We ran PBE on an ultrathin sheet of KGaSSe and found that its electronic density of states near the Fermi level (within about 0.2 eV) is 1.403 states/eV per atom.
When 2H-niobium ditelluride (P63/mmc) is calculated with r2SCAN+rVV10, the atomic volume is 27.5 Å^3/atom. Experiment gives NbTe2 (C2/m) a volume of 26.20 Å³/atom (diffraction).
We ran PBE on tetragonal WSO6 (P4/mmm) and found that its theoretical density is 5.210 g/cm3, its average nearest-neighbor distance ⟨dNN⟩ is 1.781 Å, its lattice parameter a is 3.744 Å, its unit-cell edge length c is 7.093 Å and its average nearest-neighbor distance at the 6-coordinate S site is 1.791 Å.
When Ge2ZrHfO6 (Amm2) (on the lattice of Ge2ZrTiO6) is calculated with PBE, the direction-averaged hole mass mh (harmonic mean) is 0.819 m_0.
We ran GLLB-SC on orthorhombic Rb2S3 (rubidium trisulfide) (Cmc21) (under biaxial strain of -1% in the (100) plane) and found that its electron effective mass is 0.73 m_0.
We ran HSE06@PBE on clinopyroxene MgGeO3 (C2/c) and found that its theoretical electronic band gap is 4.50 eV. As measured, MgGeO3 (Pbca) has an optical gap of 5.68 eV (polycrystal, 295 K, diffuse reflectance).
We ran HSE06@PBE on SnSi5C6 (Cm) (+1.5% uniaxial strain along [001], other dimensions held) and found that its theoretical direct gap Eg,dir is 3.308 eV.
We ran LDA on an ultrathin sheet of Sn2Ge2SeTe3 (in-plane εxx = εyy = +1.6%) and found that its theoretical direct gap Eg,dir is 0.412 eV.
We ran rev-vdW-DF2 on SbMnO3 (I4mm) and found that its atomic volume is 12.3 Å^3/atom.
When MgLiSn (F-43m) (+3% uniaxial strain along [111]) is calculated with LDA, the atomic volume is 21.3 Å^3/atom.
When tetragonal YSc2InN4 (I-4m2) (under biaxial strain of +1.5% in the (001) plane) is calculated with optB88-vdW, the atomic volume is 13.0 Å^3/atom.
We ran PBE on tetragonal SrZrO3 (strontium zirconate) (I4/mcm) (keeping the BaZrO3 lattice) and found that its electron effective mass is 0.66 m_0.
When tetragonal RuCoNiSi6 (I4mm) (at a pressure of 3 GPa) is calculated with PBEsol, the atomic volume is 13.1 Å^3/atom.
We ran RPBE on TiTaMoCo9 (P4mm) and found that its electronic density of states near the Fermi level (within about 0.4 eV) is 0.981 states/eV per atom.
We ran PBEsol on monoclinic LaHfFe4Si4 (C2/m) (remark: doubtful: it includes the strain energy of another functional's geometry) and found that its E_f is -0.63 eV/atom.
We ran PBE on NaCl-type strontium telluride (under biaxial strain of +3% in the (001) plane) (remark: without LO-TO splitting) and found that its highest-frequency Γ mode without LO–TO splitting is 121 cm^-1.
When hexagonal ordered W0.6Mo0.4N (P-6m2) (uniaxial [11-20] strain of +1.6%) is calculated with PET-MAD-S 1.6 (machine-learned potential), the atomic volume is 10.2 Å^3/atom.
We ran PBE on alpha-quartz germanium dioxide (under biaxial strain of -1% in the (10-10) plane) and found that its theoretical direct gap Eg,dir is 3.288 eV. When unstrained GeO2 (hexagonal, quartz type, P3121) is measured, the band gap is 6.6 eV.
We ran MACE-MPA-0 (machine-learned potential) on orthorhombic BaSrZrHfO6 (Pmmm) and found that its E_f is -3.44 eV/atom.
When orthorhombic ordered AlP0.25Sb0.75 (Amm2) (keeping the Ga4PSb3 lattice) is calculated with PBE, the theoretical direct gap Eg,dir is 0.326 eV.
We ran rSCAN on monoclinic SnCO4 (Cc) and found that its theoretical electronic band gap is 2.10 eV.
We ran PET-OMat-S (machine-learned potential) on FeCoZnSi (F-43m) (at 9 GPa) and found that its atomic volume is 11.4 Å^3/atom.
We ran r2SCAN on PdCo (R-3m) (remark: not the ground state) and found that its magnetization M is 0.00 Bohr magnetons per atom. Experiment gives PdCo (Fm-3m) a saturation moment per atom of 1.16 μB (extrapolated to 0 K and infinite field, magnetic induction).
We ran PBEsol on NiGe (Pnma) (on the lattice of RhGe) and found that its average nearest-neighbor distance ⟨dNN⟩ is 2.418 Å and its average nearest-neighbor distance at the 6-coordinate Ni site is 2.502 Å.